Calculated properties

In experiments on TiO2 (Pnma) at ambient pressure, the volume is 11.43 Å³/atom (diffraction). ramsdellite TiO$_2$ (at a pressure of 20 GPa) was studied in hybrid DFT (HSE06), where its volume equals 8.6 Å³ per atom. In experiments on SrZnO2 (Pnma), the volume is 13.90 Å³/atom (diffraction). Within PBEsol+D3(BJ), SrZnO$_2$ (space group Pnma) (remark: doubtful: this method may have relaxed the cell to another structure than the given one) is found to have a volume of 12.7 Å³ per atom. tetragonal SrHfO3 (space group I4/mcm) was studied in PET-OMat-S (machine-learned potential), where its volume equals 13.9 Å³ per atom. Within TM, K$_3$Cu$_3$As$_2$ (space group R$\bar{3}$m) is found to have a volume of 23.2 Å³ per atom. As measured, unstrained WO3 (P21/c) has a volume of 13.24 Å³/atom (diffraction). monoclinic WO$_3$ (space group P2$_1$/c) (-2% axial strain in the [100] direction) was studied in hybrid DFT (HSE06) (remark: doubtful: the cell isn't fully relaxed), where its volume equals 13.7 Å³ per atom. ScAgSSe (space group Cm) (-2% equibiaxial strain in (010)) was studied in optPBE-vdW, where its volume equals 20.8 Å³ per atom. When PdSe2Cl6 (C2/c) at ambient pressure is measured, the volume is 26.91 Å³/atom (diffraction). Within r²SCAN+D3(BJ), PdSe$_2$Cl$_6$ (space group P$\bar{1}$) (at a pressure of 4 GPa) is found to have a volume of 22.6 Å³ per atom. Ca$_3$In$_3$S$_3$ICl$_2$ (space group Cm) was studied in rVV10, where its volume equals 29.6 Å³ per atom. Within BEEF-vdW, Cu$_{10}$InSn (space group C2/m) is found to have a volume of 14.0 Å³ per atom. NbAu$_3$ (space group P4/nmm) was studied in r²SCAN-L, where its volume equals 18.2 Å³ per atom. Within DFT (PBEsol), Ca$_4$As$_2$ClBr (space group P2/m) is found to have a volume of 26.6 Å³ per atom. As measured, CaMgSi (Pnma) has a volume of 22.68 Å³/atom (100 K, diffraction). Within DFT (PBEsol), CaMgSi (space group F$\bar{4}$3m) is found to have a volume of 24.9 Å³ per atom. Experiment gives BaSnO3 (Pm-3m) a volume of 13.87 Å³/atom (diffraction). Within DFT (PBEsol), BaSnO$_3$ (space group C2/m) is found to have a volume of 16.5 Å³ per atom. Within DFT (r2SCAN), Cu$_2$ZrAs$_2$ (space group P$\bar{3}$m1) is found to have a volume of 17.1 Å³ per atom. Ga4AlN2As3 (space group R3m) (+1% biaxial strain in the (0001) plane) was studied in DFT (PBEsol), where its volume equals 18.1 Å³ per atom. Within optB88-vdW, ZrWS3Te (space group P3m1) is found to have a volume of 22.5 Å³ per atom.